Simulation summary

## LiNbO3-type LiUO3
r²SCAN results
ΔH_f: -3.19 eV atom⁻¹
measured: formation enthalpy -1522.3 kJ/mol (298.15 K)

## YAB (yttrium aluminum borate)
r²SCAN results
ΔH_f: -3.08 eV atom⁻¹

## NaLi2Cu(CO3)(PO4) in P21/m
r²SCAN+U results
ΔH_f: -2.06 eV atom⁻¹

## InSb2Se3 in C2/m
r²SCAN+rVV10 results
ΔH_f: -0.32 eV atom⁻¹

## bismuth diselenide in C2/m
rev-vdW-DF2 results
ΔH_f: -0.29 eV atom⁻¹

## CaV2O4 in I41/a
r²SCAN results
ΔH_f: -2.80 eV atom⁻¹

## Li6Nb2O7 in P-1
r²SCAN results
ΔH_f: -2.44 eV atom⁻¹

## SrPdSb in Pnma
r²SCAN+rVV10 results
ΔH_f: -0.99 eV atom⁻¹

## Ta5Mo11 in Pm
r²SCAN results
ΔH_f: -0.12 eV atom⁻¹

## Sc5Bi4Se in I4/mmm
r²SCAN results
ΔH_f: -1.00 eV atom⁻¹

## BaAg2Cl6 in Immm
r²SCAN+rVV10 results
ΔH_f: -1.37 eV atom⁻¹

## C15 ZrMo2 in Fd-3m
r²SCAN results
ΔH_f: -0.13 eV atom⁻¹
measured: formation enthalpy -17.4 kJ/mol (powder, high-temperature direct synthesis calorimetry)

## ZrAsTe in Immm
r²SCAN+D4 results
ΔH_f: -1.03 eV atom⁻¹

## LuMnGe2 in Pbam
r²SCAN results
ΔH_f: -0.55 eV atom⁻¹

## RuAsTe in P21/c
r²SCAN results
ΔH_f: -0.35 eV atom⁻¹

## CoTaTe2 in P21/c
r²SCAN+rVV10 results
ΔH_f: -0.30 eV atom⁻¹